1. Cl6IrRu, two-dimensional structure, +2% uniaxial strain along the shortest lattice vector: r2SCAN largest spin moment on one atom 0.772 μB
2. TaRe (space group Cmmm), +1% uniaxial strain along [010]: PBE density of states within about 0.2 eV of the Fermi level 0.508 states/eV per atom, mean Fermi velocity 7.043 10⁵ m/s, energy relative to the unstrained cell 1.757 meV/atom, uniaxial stress, positive in tension 3.150 GPa
3. AlFHfN2 (space group P-6m2, No. 187): PET-MAD-S 1.6 (machine-learned potential) bulk modulus 192 GPa
4. VSe2, sheet: vdW-DF (remark: doubtful) net moment 0.36 μB per atom
5. rock-salt LiBr (space group Fm-3m): PBE+D3(BJ) calculated smallest direct gap 5.245 eV [measured: band gap 7.6 eV]
6. hcp Cu: PBE volume 12.0 Å³ per atom [measured: Cu (Fm-3m): volume 11.81 Å³/atom (diffraction)]
7. HfZrO4 (space group P-4m2), +0.5% biaxial strain in the (110) plane: GW (G0W0@PBE) calculated band gap 5.82 eV
8. N2NbV (space group Pmm2, No. 25), under biaxial strain of +0.8% in the (001) plane: SevenNet-l3i5 (machine-learned potential) lowest optical phonon at the zone centre (negative if imaginary) -108.5 cm⁻¹
9. Ba3Hf2O9Zr (space group P4/mmm, No. 123), under biaxial strain of +1% in the (001) plane: PBEsol lattice constant a 4.200 Å, lattice constant c 12.42 Å, density 7.614 g/cm³, mean distance to the nearest neighbour 2.254 Å, shortest distance from O to its first shell of neighbours 2.059 Å, strain normal to the (001) plane -0.476 %
10. FeMnNiPt (space group Pmmm, No. 47), under biaxial strain of -2.4% in the (001) plane: PBEsol density of states within about 0.4 eV of the Fermi level 0.919 states/eV per atom, largest spin moment on one atom 2.998 μB, energy relative to the unstrained cell 13.33 meV/atom, mean in-plane stress, positive in tension -7.674 GPa
11. KNbS3 (space group R3m): PBE energy of formation -0.99 eV per atom
12. Sr2OCl2 (space group Cmmm), at 1.5 GPa: HSE06@PBE calculated band gap 5.05 eV
13. N5Ti2VZr2 (space group R-3m, No. 166), under biaxial strain of -0.8% in the (0001) plane: LDA density of states within about 0.2 eV of the Fermi level 0.451 states/eV per atom
14. ordered Sn0.25Ge0.375Si0.375 (space group Pm, No. 6): r2SCAN energy of formation 0.11 eV per atom
15. δ′-NNb (space group P63/mmc, No. 194): r2SCAN density of states within about 0.2 eV of the Fermi level 0.178 states/eV per atom, mean Fermi velocity 4.528 10⁵ m/s
16. AlGaN3Sc (space group I4mm, No. 107), under uniaxial strain of +1.5% in the [110] direction: MACE-MPA-0 (machine-learned potential) energy relative to the unstrained cell 1.380 meV/atom, uniaxial stress, positive in tension 2.905 GPa
17. Co2Fe3Mn (space group P-3m1, No. 164): PBEsol lattice constant a 3.954 Å, lattice constant c 4.842 Å, density 8.622 g/cm³, mean distance to the nearest neighbour 2.418 Å, shortest distance from Co to its first shell of neighbours 2.416 Å, longest distance from Co to its first shell of neighbours 2.425 Å
18. Cu5Ni (space group R-3m, No. 166): rev-vdW-DF2 density of states within about 0.2 eV of the Fermi level 0.507 states/eV per atom
19. ordered GaP0.5As0.5 (space group P3m1, No. 156): GFN1-xTB (tight binding) shear modulus (Hill average) 34.14 GPa, Young's modulus (Hill average) 86.79 GPa, elastic constant C11 113.1 GPa, elastic constant C12 44.76 GPa, elastic constant C13 29.97 GPa, elastic constant C33 132.9 GPa
20. As2Cl2NbV (space group P2/m, No. 10), under biaxial strain of +3% in the (010) plane: PBEsol volume 19.8 Å³ per atom
21. NScTi3 (space group Pm-3m, No. 221), at 1.5 GPa: SCAN density of states within about 0.2 eV of the Fermi level 1.082 states/eV per atom
22. ordered Ta0.5Nb0.5O2 (space group Cmmm, No. 65), at 9 GPa: PBE calculated band gap 0.00 eV
23. C3CrNbTa (space group P3m1, No. 156): LDA net moment 0.22 μB per atom
24. rock-salt AsGa (space group Fm-3m, No. 225): GFN1-xTB (tight binding) bulk modulus 68 GPa [measured: AsGa (F-43m): bulk modulus 75.4 GPa (298 K, adiabatic)]